Computed values

Calculations on RbScO2 (P63/mmc, hexagonal) with HSE06 hybrid DFT yield a cell volume per atom of 14.6 Å³/atom. In the lab, it shows a volume of 14.63 Å³/atom (diffraction).

Calculations on MnAg2SnTe4 (I-42m, tetragonal) with r2SCAN+rVV10 yield a cell volume per atom of 32.4 Å³/atom.

With r2SCAN meta-GGA, we obtain for Ga2Al2PBi3 (Amm2) a cell volume per atom of 28.9 Å³/atom.

With DFT (PBEsol), we obtain for Hg4SSe3 (Pm) a cell volume per atom of 28.0 Å³/atom.

With DFT (PBEsol), we obtain for Ag2CdSiSeTe3 (Cm, monoclinic) a cell volume per atom of 29.0 Å³/atom.

Calculations on TiCdGa2 (P4/mmm, tetragonal) with r2SCAN meta-GGA yield a cell volume per atom of 16.7 Å³/atom.

With r2SCAN-L, we obtain for Ba2P (Fm-3m) a cell volume per atom of 37.3 Å³/atom.

With PET-MAD-S 1.6 (machine-learned potential), we obtain for Ba2LuPO6 (Fm-3m, cubic) (-0.8% biaxial strain in the (001) plane) a cell volume per atom of 12.4 Å³/atom.

With r2SCAN meta-GGA, we obtain for Ca2Cd3Se4Te (Cm, monoclinic) (+0.75% uniaxial strain along [100]) a cell volume per atom of 25.6 Å³/atom.

With PET-OMat-S+D3(BJ) (machine-learned potential), we obtain for Ga3Al2PAs4 (R3m, rhombohedral) (-2.4% uniaxial strain along [11-20]) a cell volume per atom of 22.0 Å³/atom.

Calculations on SrAuGe3 (I4mm) with HISS yield a cell volume per atom of 21.4 Å³/atom.

Calculations on LuNbS4 (P2/c, monoclinic) with OFR2 yield a cell volume per atom of 20.6 Å³/atom.